When NiPt₃GeSi₃ (space group Pm) is calculated with PBEsol, the unit-cell edge length a is 5.479 angstrom, the b-axis length is 3.559 angstrom, the c lattice constant is 5.952 angstrom, the ρ is 11.46 g/cm3, the mean nearest-neighbour distance is 2.378 angstrom and the β (conventional cell) is 90.09 deg. When B₅N₄P (space group R3m) (-4.5% biaxial strain in (0001), no Poisson relaxation) is calculated with PBE, the mean nearest-neighbour distance is 1.569 angstrom, the distance from nitrogen to the closest atom in its first coordination shell is 1.514 angstrom and the maximum first-shell bond length around nitrogen is 1.564 angstrom. When wurtzite InAs is calculated with GFN1-xTB (tight binding) (remark: without LO-TO splitting), the highest-frequency Γ mode without LO–TO splitting is 233 cm^-1. In experiments on InAs (P63mc), the highest zone-centre phonon is 217.2 cm⁻¹ (nanostructure, 78 K, Raman scattering). We ran r2SCAN on IrNi3Ge2Si2 (space group Pm) and found that its V/N is 13.3 A^3/atom. We ran PW91 on HfZrCl6 (space group P312) (at 6 GPa) and found that its electronic density of states near the Fermi level (within about 0.2 eV) is 0.679 states/eV per atom. When MgSiAs₂ (space group Pna2₁) is calculated with PBE+D3(BJ), the hole conductivity effective mass (directional harmonic mean) is 0.295 m_0. When TlCuC₂O₆ (space group R3̄) is calculated with LDA+U, the electronic density of states near the Fermi level (within about 0.2 eV) is 0.390 states/eV per atom, the degree of spin polarisation around EF is -60.73 % and the maximum local spin moment is 0.353 μB. When SnF₄ (space group P2/c) is calculated with PET-OMat-S+D3(BJ) (machine-learned potential), the V/N is 14.5 A^3/atom. In the lab, SnF4 (I4/mmm) shows a volume of 13.01 Å³/atom (diffraction). When Sn₃SiGe₄ (space group P4̄3m) (+1.6% biaxial strain in (001), no Poisson relaxation) is calculated with PBEsol, the computed bandgap is 0.00 eV. We ran GFN1-xTB (tight binding) on 3R-WS₂ (-4.5% (0001) biaxial strain) and found that its E(ε) − E(0) is 57.05 meV atom⁻¹ and its mean in-plane stress (negative in compression) is -13.01 GPa. When AlIn₂Sc₂N₅ (space group R3m) (under uniaxial strain of -2.25% in the [0001] direction, other dimensions fixed) is calculated with LAK, the computed bandgap is 1.72 eV. When Pb₈S₂Se₃Te₃ (space group Pmm2) is calculated with LDA, the formation energy is -0.44 eV/atom. When RuMoN₂ (space group P3m1) (under 10 GPa) is calculated with rSCAN, the electronic density of states near the Fermi level (within about 0.2 eV) is 0.611 states/eV per atom. When GaAuMn₆C₂ (space group P4/mmm) (-0.5% (100) biaxial strain) is calculated with PBE, the c lattice constant is 7.724 angstrom, the ρ is 8.705 g/cm3, the mean nearest-neighbour distance is 2.097 angstrom, the distance from carbon to the closest atom in its first coordination shell is 1.927 angstrom, the maximum first-shell bond length around carbon is 1.972 angstrom and the strain along the (100) plane normal is 0.435 %. We ran PW91 on AgS (space group C2/c) and found that its formation energy is -0.01 eV/atom. We ran PBE on Fe₄HfCa (space group P6̄m2) (ISPIN = 1) and found that its unit-cell edge length a is 4.891 angstrom and its mean nearest-neighbour distance is 2.567 angstrom. When K₂TeO₃ (space group P3̄) (-4.5% biaxial strain in (0001), no Poisson relaxation) is calculated with PBEsol, the computed bandgap is 3.37 eV. When Li5TaO5 (space group C2/m) is calculated with PBE, the unit-cell edge length a is 9.820 angstrom, the b-axis length is 4.019 angstrom, the c lattice constant is 5.845 angstrom, the ρ is 4.493 g/cm3, the mean nearest-neighbour distance is 1.975 angstrom and the β (conventional cell) is 108.7 deg. We ran PBE on YSc2GaN4 (space group P4/mmm) and found that its V/N is 12.1 A^3/atom. When Ga₂InP₃ (space group I4̄m2) (under uniaxial strain of -3.6% in the [100] direction, other dimensions fixed) is calculated with PBEsol, the hole conductivity effective mass (directional harmonic mean) is 0.202 m_0, the E(ε) − E(0) is 13.46 meV atom⁻¹ and the uniaxial stress (+ tensile, − compressive) is -5.663 GPa. When 21R-SiC (+1% (112̄0) biaxial strain) is calculated with LDA, the strain along the (112̄0) plane normal is -0.326 %. We ran r2SCAN on GdFeO3-type ZrBaS₃ (remark: without LO-TO splitting) and found that its highest-frequency Γ mode without LO–TO splitting is 369 cm^-1. We ran SevenNet-l3i5 (machine-learned potential) on Cd₂Ca (space group P6/mmm) and found that its V/N is 26.5 A^3/atom. When rutile TiO₂ (+1.5% axial strain in the [001] direction) is calculated with PBE (remark: doubtful: it includes the strain energy of another functional's geometry), the E(ε) − E(0) is -0.318 meV atom⁻¹. We ran r2SCAN on TaSi (space group Cmmm) (remark: without LO-TO splitting) and found that its highest-frequency Γ mode without LO–TO splitting is 401 cm^-1. We ran MS2 on a nanosheet of VAsBr (same cell size and shape as TaAsBr) and found that its magnetization M is 0.33 Bohr magnetons per atom. When MoTiLi₂O₆ (space group R3) is calculated with r2SCAN, the computed bandgap is 3.51 eV. We ran PBE+D3(BJ) on In₂SbBi (space group P4mm) (+2.4% (110) biaxial strain) and found that its unit-cell edge length a is 4.897 angstrom, its c lattice constant is 4.895 angstrom, its ρ is 7.935 g/cm3, its mean nearest-neighbour distance is 3.081 angstrom, its distance from indium to the closest atom in its first coordination shell is 3.067 angstrom and its maximum first-shell bond length around indium is 3.910 angstrom. When Sn₂ZnCdSb₄ (space group I4̄) (-2% axial strain in the [100] direction) is calculated with PBE, the E(ε) − E(0) is 1.465 meV atom⁻¹ and the uniaxial stress (+ tensile, − compressive) is -0.664 GPa. When Sb₂Se₃ (space group Pnma) is calculated with HSE06@PBE, the computed lowest direct bandgap is 1.245 eV. In the lab, it shows a smallest direct gap of 1.22 eV. When Ga₂Sc₃N₅ (space group I4/mmm) (+1% (100) biaxial strain) is calculated with PBEsol (remark: doubtful: the gap is so narrow that the bands may be crossed or inverted), the computed lowest direct bandgap is 0.101 eV. We ran PBE on tetragonal RuSrO₃ (space group I4/mcm) (+3% axial strain in the [001] direction) and found that its magnetization M is 0.39 Bohr magnetons per atom. When unstrained RuSrO3 (orthorhombic) is measured, the saturation moment per atom is 0.28 μB (low temperature).